PBEsol run on rock-salt lanthanum monotelluride [Fm-3m], Y_{La} defect, 1 in 16 finished: density of states within about 0.4 eV of the Fermi level = 0.711 states/eV per atom
GFN1-xTB (tight binding) run on NbWS3Se [P3m1], neutral Se_{S} defect (site 1 of 3), 24-atom cell finished: density of states within about 0.4 eV of the Fermi level = 0.541 states/eV per atom
LDA run on Zr2S3Se [P3m1], neutral V_{S} defect (site 2 of 3), 24-atom cell (remark: doubtful) finished: density of states within about 0.4 eV of the Fermi level = 0.392 states/eV per atom
vdW-DF run on NbMoSe2Te2 [P-6m2] (remark: doubtful) finished: density of states within about 0.4 eV of the Fermi level = 0.468 states/eV per atom
PBEsol run on HfTa2C3 [I4/mmm], neutral Ta_{Hf} defect, 30-atom cell finished: density of states within about 0.4 eV of the Fermi level = 0.294 states/eV per atom
PBEsol run on ZrTaNb2N4 [P-6m2] finished: density of states within about 0.4 eV of the Fermi level = 0.257 states/eV per atom
LAK run on In3P2As [P-3m1], neutral P_{i} defect, 24-atom cell finished: density of states within about 0.4 eV of the Fermi level = 0.217 states/eV per atom
PBE run on TiAl2 [I41/amd] finished: density of states within about 0.4 eV of the Fermi level = 0.465 states/eV per atom
LDA run on PdPtGe [Cm], As substituting for Ge (next to 4 Pd and 5 Pt), 1 in 9 finished: density of states within about 0.4 eV of the Fermi level = 0.181 states/eV per atom
PBE run on CsCl-type nickel monoaluminide finished: density of states within about 0.4 eV of the Fermi level = 0.433 states/eV per atom
PBE run on Hf2SSeTe2 [Cm] finished: density of states within about 0.4 eV of the Fermi level = 0.196 states/eV per atom
revPBE run on NiAs-type chromium antimonide [P63/mmc] finished: density of states within about 0.4 eV of the Fermi level = 0.519 states/eV per atom, spin polarisation near the Fermi level = 41.34 %, largest spin moment on one atom = 3.185 μB [measured: ordered moment 3.2 μB (for Cr, give or take 0.4, at 25 K, by polarised neutron diffraction, on a single crystal)]
PBE run on TaMoS4 [P-6m2] finished: density of states within about 0.4 eV of the Fermi level = 0.330 states/eV per atom
r2SCAN run on CrNiSe2 [P-3m1], Bi substituting for Se, 1 in 18 finished: density of states within about 0.4 eV of the Fermi level = 0.403 states/eV per atom, spin polarisation near the Fermi level = 60.98 %, net spin moment of the cell = 19.17 μB, largest spin moment on one atom = 3.064 μB
PBEsol run on TaCuAl10 [P-1], neutral C_{i} defect, 36-atom cell finished: density of states within about 0.4 eV of the Fermi level = 0.405 states/eV per atom
r2SCAN run on ThSc3As4 [Pm-3m], La substituting for Th, 1 in 4 finished: density of states within about 0.4 eV of the Fermi level = 0.248 states/eV per atom
WC run on Si5C3 [P3m1] finished: density of states within about 0.4 eV of the Fermi level = 0.179 states/eV per atom
RPBE run on Ag3Zn3Ga2 [Amm2], Li_{Zn} defect (site 1 of 2), 1 in 12 finished: density of states within about 0.4 eV of the Fermi level = 0.253 states/eV per atom
r2SCAN+SOC run on Nb2MoN3 [Cmcm], neutral V_{Nb} defect, 36-atom cell finished: density of states within about 0.4 eV of the Fermi level = 0.212 states/eV per atom
PBEsol run on nickeline (NiAs) [P63/mmc], (11-20) surface, 9.1 Å film finished: density of states within about 0.4 eV of the Fermi level = 0.583 states/eV per atom
r2SCAN run on copper disulfide [Pnnm] finished: density of states within about 0.4 eV of the Fermi level = 0.425 states/eV per atom
PBEsol run on PdSe2 [Pa-3], Co substituting for Pd, 1 in 8 finished: density of states within about 0.4 eV of the Fermi level = 0.580 states/eV per atom
PBE run on dicobalt boride [I4/mcm] finished: density of states within about 0.4 eV of the Fermi level = 1.036 states/eV per atom, spin polarisation near the Fermi level = -51.59 %, largest spin moment on one atom = 1.099 μB [measured: ordered moment 0.8 μB (tetragonal CuAl2-type, for Co)]
PBE run on CaCu2O3 [Pmmn], Li_{Cu} defect, 1 in 8 finished: density of states within about 0.4 eV of the Fermi level = 0.273 states/eV per atom
r2SCAN run on GaAl5N3As3 [P3m1], Te_{As} defect (next to 4 Al), 1 in 12 finished: density of states within about 0.4 eV of the Fermi level = 0.067 states/eV per atom
r2SCAN run on Ti3WAl8 [Amm2], neutral W_{Ti} defect (site 1 of 3), 36-atom cell finished: density of states within about 0.4 eV of the Fermi level = 0.480 states/eV per atom
LDA run on SrAg2AlSb [I4mm], La substituting for Sr, 1 in 5 finished: density of states within about 0.4 eV of the Fermi level = 0.289 states/eV per atom
PBEsol run on Ru3Ga4 [P-1], Hg_{Ga} defect (6-fold site), under -0.5% of biaxial strain in the (100) plane, 1 in 20 finished: density of states within about 0.4 eV of the Fermi level = 0.729 states/eV per atom
PBEsol run on CsCl-type ruthenium monosilicide, Al_{Si} defect, 1 in 16 finished: density of states within about 0.4 eV of the Fermi level = 0.143 states/eV per atom
LDA run on Ti2SSe3 [P3m1], neutral V_{S} defect, 24-atom cell (remark: doubtful) finished: density of states within about 0.4 eV of the Fermi level = 0.468 states/eV per atom
PBE run on MoSiC2 [R3m] (remark: doubtful: the average over energy may be far from the value at the Fermi level itself, and can even change the other way) finished: density of states within about 0.4 eV of the Fermi level = 0.490 states/eV per atom
r2SCAN run on Ti3CN2 [P-1], F_{N} defect (site 3 of 3), 1 in 12 finished: density of states within about 0.4 eV of the Fermi level = 0.346 states/eV per atom